- La5Au2Si2 (space group Cmce), 197Au Mössbauer parameters: DFT-r2SCAN Au quadrupole splitting 0.61 mm/s, electric field gradient V_zz at Au 5.60 ×10²¹ V/m², Au quadrupolar asymmetry parameter η_Q 0.35
- film of PdCu3(100) on Bi2Ru2O7(100): r2SCAN+rVV10 (remark: the work of separation missed its lab check) ideal work of separation (W_sep) 1.26 J m⁻², Φ(PdCu3) − Φ(Bi2Ru2O7) 0.07 eV
- HgC10N2H8Br2 (space group Cmmm): r2SCAN+rVV10 N quadrupolar asymmetry parameter η_Q 0.26, electric field gradient V_zz at Hg -27.6 ×10²¹ V/m², Hg quadrupolar asymmetry parameter η_Q 0.26
- Sr4Fe4O11 (space group Cmmm): DFT-r2SCAN θ_CW -474 K
- PdCu2Au (space group I4/mmm): DFT-r2SCAN electric field gradient V_zz at Au 9.55 ×10²¹ V/m², Au quadrupolar asymmetry parameter η_Q 0.00, Au quadrupolar coupling constant C_Q (absolute value) 126 MHz, highest nuclear quadrupole resonance frequency of gold 63.2 MHz
- InxAl1−xN (x = 0.1875)/AlxGa1−xN (x = 0.3125) interface on a (0001) GaN substrate: HSE06 + spin-orbit coupling (remark: this method failed a lab check: barrier for holes) valence band offset (In0.1875Al0.8125N relative to Al0.3125Ga0.6875N) -0.154 eV
- Ba6Ga2Sb (space group Immm): DFT-r2SCAN average Bader charge of Ba 0.90 e, average Bader charge of Ga -1.60 e, average Bader charge of Sb -2.01 e
- Fe4Ni15Sn (space group P4/mmm): r2SCAN + spin-orbit coupling magnetic anisotropy energy density -0.14 MJ/m³, magnetocrystalline anisotropy energy -0.011 meV per magnetic atom
- Co2Ni7 (space group P-31m): DFT-r2SCAN lowest bulk plasmon energy 11.47 eV
- Ti2WFe (space group P4/mmm): r2SCAN + spin-orbit coupling magnetic anisotropy energy density 1.13 MJ/m³, magnetocrystalline anisotropy energy 0.42 meV per magnetic atom
- ZnInGaO4 (space group R3m), Cr substitutional on Zn (Cr_Zn): DFT-HSE06 (remark: further charges may be stable) (+3/+2) thermodynamic transition level above the valence band edge 0.36 eV, (+3/+2) thermodynamic transition level below the conduction band edge 2.67 eV, (+2/+1) thermodynamic transition level above the valence band edge 1.95 eV, (+2/+1) thermodynamic transition level below the conduction band edge 1.08 eV
- Li2Ag2TiS4 (space group I-42m): DFT-r2SCAN u_rms of S along c at 298 K 0.137 Å, rms displacement of S perpendicular to c at 298 K 0.122 Å
- FeRh3 (space group I4/mmm): r2SCAN + spin-orbit coupling orbital magnetic moment of iron with spins along c 0.056 μB, iron orbital moment m_orb for S ∥ a 0.058 μB
- ordered Mg0.5Hg0.5Se (space group P-4m2): r2SCAN+rVV10 electric field gradient V_zz at Hg -1.99 ×10²¹ V/m², Hg quadrupolar asymmetry parameter η_Q 0.00
- Y10Os2Br15 (space group P-1): r2SCAN+rVV10 mean Y Bader volume 16.2 Å³, mean Os Bader volume 37.3 Å³, mean Br Bader volume 38.1 Å³
- RbOsV2O8 (space group P-1): r2SCAN shifted to the HSE06 gap n(589 nm, E ⊥ ab) 2.19, n(589 nm) at 23° from the b axis 2.40, refractive index at 589 nm for light polarized at 49° to a 2.93
- Li4GaCr3O8 (space group P2/m): DFT-r2SCAN antiferromagnetic ordering temperature 62 K, mean-field ordering temperature 158 K, minimum magnon velocity v_min 1.5 km s⁻¹
- Ir2ZnSi (space group Cmcm): DFT-r2SCAN electric field gradient V_zz at Ir 7.03 ×10²¹ V/m², Ir quadrupolar asymmetry parameter η_Q 0.28, Ir quadrupolar coupling constant C_Q (absolute value) 139 MHz, highest nuclear quadrupole resonance frequency of iridium 70.2 MHz
- Cs2PtC2 (space group P-3m1): r2SCAN shifted to the HSE06 gap index of refraction at 589 nm 3.72
- Sr2MgIrO6 (space group I4/m): r2SCAN + spin-orbit coupling magnetic anisotropy energy density 3.70 MJ/m³, magnetocrystalline anisotropy energy 2.8 meV per magnetic atom
- epsilon-FeO(OH) (space group Pmn21): r2SCAN + spin-orbit coupling iron orbital moment m_orb for S ∥ a 0.016 μB, Fe orbital moment for magnetization along the b axis 0.017 μB
- Mn2FeO4 (space group C2/c): r2SCAN+U ΔE_f -1.94 eV atom⁻¹
- Pt2MnAl (space group I4/mmm): r2SCAN + spin-orbit coupling orbital magnetic moment of manganese with spins along c 0.015 μB, manganese orbital moment m_orb for S ∥ a 0.029 μB
- PbTi2O6 (space group C2/m), Sb substitutional on Pb (Sb_Pb), in equilibrium with the phases into which the crystal would decompose: r2SCAN with HSE06 band edges E_form (E_F at midgap) 0.06 eV
- BaAg5(11-21)/trigonal GeO2(10-10) interface: r2SCAN+rVV10 with HSE06 band edges (remark: this method failed a lab check: a barrier's change between two metals on one substrate) Schottky barrier height for electrons 1.09 eV, Schottky barrier height for holes 4.35 eV
- Hf3Mn2Ir (space group P4/mmm): DFT-r2SCAN K/G 3.12
- CsNbB2O6 (space group Pmn21), interstitial B: r2SCAN with HSE06 band edges zero-phonon transition energy for hole capture by the q = +2 defect 3.11 eV, reorganisation energy λ for hole capture by a centre of charge +2 1.10 eV, mean phonon energy ħω for hole capture at q = +2 109 meV, ΔE_b (classical, nonradiative hole capture, q = +2) 0.92 eV, peak emission energy E_em for hole capture at charge +2 (if radiative) 2.01 eV, emission FWHM at 300 K for hole capture in charge state +2 0.83 eV
- half-Heusler DyNiSb, on the r2SCAN structure: G0W0@HSE06 (remark: 4f levels left out) calculated band-gap energy 0.67 eV; vs observed: band gap 0.13 eV (quoted experiment)
- Cs2MnS2 (space group Ibam): r2SCAN + spin-orbit coupling magnetic anisotropy energy density 0.0068 MJ/m³, magnetocrystalline anisotropy energy 0.0068 meV per magnetic atom
- Sr6TaO8 (space group Fm-3m): DFT-r2SCAN volume per atom 17.6 Å^3/atom
- Mg3Ir5B2 (space group P4/mbm): DFT-r2SCAN B quadrupolar asymmetry parameter η_Q 0.13
- Ag2Au (space group Immm), 197Au Mössbauer parameters: DFT-r2SCAN Au quadrupole splitting -0.72 mm/s, electric field gradient V_zz at Au -6.63 ×10²¹ V/m², Au quadrupolar asymmetry parameter η_Q 0.38